First-principles data

At the PET-OMat-S+D3(BJ) (machine-learned potential) level, CdHgCl<sub>2</sub>Br<sub>2</sub> (P2<sub>1</sub>/m) shows a ΔE<sub>f</sub> of -0.99 eV/atom. According to GFN1-xTB (tight binding), CdAg6Cl8 (Fm-3m) has a calculated direct gap E<sub>g</sub>,dir of 2.094 eV. At the rSCAN level, CoPtNi<sub>2</sub>Si<sub>4</sub> (Pm) (+2.4% (001) biaxial strain, out-of-plane dimension fixed) shows a density of states within about 0.2 eV of the Fermi energy of 0.286 states/eV per atom. At the r2SCANh level, Li2CoCl4 (Cmmm) (+0.5% uniaxial strain along [010]) (remark: doubtful: the cells may differ in a second way, such as a distortion that only some of them made, so their differences needn't come from the stated change) shows a calculated band gap E<sub>g</sub> of 3.10 eV. In experiments on Si3N4 (amorphous), the electron mass is 0.5 m_e (film, approximate value). According to PBE, willemite-II Si<sub>3</sub>N<sub>4</sub> (+3% [001] uniaxial strain, lateral dimensions fixed) (remark: doubtful) has a conduction-band effective mass of 0.68 m0. At the Tersoff (force field) level, wurtzite SiGe ((0001)-plane biaxial strain: +3%) shows an atomic volume of 22.3 Å³ per atom. According to PBE, AgCo2 (P-3m1) (on the lattice of RhCo2) has a density of states within about 0.2 eV of the Fermi energy of 0.691 states/eV per atom, a mean carrier speed at the Fermi energy of 4.110 10⁵ m/s, a spin polarization near the Fermi level of -56.23 % and a largest atomic spin magnetic moment of 1.665 μ_B. At the PBE level, Ti<sub>2</sub>SnO<sub>6</sub> (C222) (remark: doubtful) shows a conduction-band effective mass of 1.68 m0. At the GFN1-xTB (tight binding) level, PbSi<sub>3</sub>C<sub>4</sub> (P3m1) shows a lowest q = 0 optical phonon frequency ν<sub>opt</sub> (minus sign if imaginary) of 88.75 cm-1. According to PBE, SnSb<sub>7</sub> (R3m) (-0.5% uniaxial deformation along [11-20]) has an atomic volume of 31.6 Å³ per atom. According to PBEsol, GaVS<sub>4</sub> (Cmcm) ((001)-plane biaxial strain: +0.8%) has a strain energy of 0.760 meV/atom and a direction-averaged in-plane stress σ<sub>ip</sub> (positive for tension) of 0.794 GPa. According to PBEsol, Ni<sub>2</sub>GeSi (Pmn2<sub>1</sub>) (+1.5% [001] uniaxial strain, lateral dimensions fixed) has a density of states within about 0.2 eV of the Fermi energy of 0.305 states/eV per atom, a strain energy of 1.786 meV/atom and a uniaxial stress σ (positive in tension) of 2.987 GPa. In experiments on In0.5Ga0.5N (alloy, wurtzite, P63mc), the band gap is 1.75 eV (film, 295 K, optical absorption). According to GW (G0W0@PBE), InGaN<sub>2</sub> (P3m1) ((0001)-plane biaxial strain: +2%) has a calculated direct gap E<sub>g</sub>,dir of 0.463 eV. According to PET-OMat-S (machine-learned potential), WMoO<sub>6</sub> (P4/mmm) (under an applied pressure of 6 GPa) has a lowest q = 0 optical phonon frequency ν<sub>opt</sub> (minus sign if imaginary) of -270.6 cm-1. At the PBE level, B3Al2Sb5 (I-4m2) (+1% biaxial strain in the (001) plane, other dimensions held) (remark: doubtful: the gap is so narrow that the bands may be crossed or inverted) shows a calculated band gap E<sub>g</sub> of 0.07 eV. At the PBEsol level, ScInGa<sub>2</sub>O<sub>6</sub> (Cm) (+3% (001) biaxial strain, out-of-plane dimension fixed) shows a mean nearest-neighbor separation of 1.950 Å, a shortest O nearest-neighbour distance of 1.885 Å and a longest O bond length in the first coordination shell of 2.261 Å. At the HSE06@PBE level, In2GaAlSe6 (Cm) shows a calculated direct gap E<sub>g</sub>,dir of 1.967 eV. According to PBEsol, BaSrPb<sub>2</sub>O<sub>6</sub> (P4mm) has an atomic volume of 15.5 Å³ per atom. At the WC level, Cd<sub>3</sub>Se<sub>2</sub>Te (P6<sub>3</sub>mc) (remark: doubtful: it includes the strain energy of another functional's geometry) shows a total energy minus that of the P3m1 configuration in which 33% of pairs are unlike of 0.059 meV/atom. According to r2SCAN, LaTiGa<sub>4</sub> (P6/mmm) has a density of states within about 0.2 eV of the Fermi energy of 0.518 states/eV per atom. At the LDA level, MoFe (Cmme) (+2% uniaxial strain along [100]) shows a total magnetic moment per atom of 1.03 μB per atom. At the PBE level, TaNbV<sub>2</sub>O<sub>10</sub> (Amm2) ((001)-plane biaxial strain: +3%) (remark: doubtful) shows a conduction-band effective mass of 1.28 m0. According to PBEsol, Ag<sub>5</sub>In<sub>3</sub>Sb<sub>4</sub> (Pmm2) ((001)-plane biaxial strain: -1.6%) has a longest Ag bond length in the first coordination shell of 3.397 Å and a perpendicular strain ε<sub>⊥</sub> along the (001) normal of 2.340 %. According to PET-MAD-S 1.6 (machine-learned potential), C<sub>7</sub>Si<sub>5</sub> (C2) (remark: without LO-TO splitting) has a maximum zone-center phonon frequency (no LO-TO splitting) of 996 cm-1. At the optB86b-vdW level, a sheet of HfMoS4 (remark: doubtful) shows a largest atomic spin magnetic moment of 0.000 μ_B. At the PBEsol level, ScInAl<sub>2</sub>O<sub>6</sub> (P-3m1) (+1% uniaxial deformation along [11-20]) shows an atomic volume of 10.7 Å³ per atom. According to MACE-MPA-0 (machine-learned potential), YInGa<sub>2</sub>O<sub>6</sub> (R3) has a bulk elastic modulus of 163 GPa. At the PBEsol level, an isolated sheet of InSb<sub>3</sub>S<sub>6</sub> (remark: doubtful) shows an electron affinity of 4.82 eV. According to LDA, LuYO3 (P3m1) (on the lattice of LaYO3) has a total (electronic + ionic) dielectric constant of 54.2. At the PET-OMat-S (machine-learned potential) level, Ag$_4$NbSc$_2$Ti (Pmm2) shows an atomic volume of 18.7 Å³ per atom. According to PBEsol, BeO (Fm-3m) has an energy difference ΔE with respect to the wurtzite phase of 425.7 meV/atom. At the r2SCAN level, Al<sub>2</sub>PSb (R3m) (under an applied pressure of 6 GPa) (remark: without LO-TO splitting) shows a maximum zone-center phonon frequency (no LO-TO splitting) of 458 cm-1.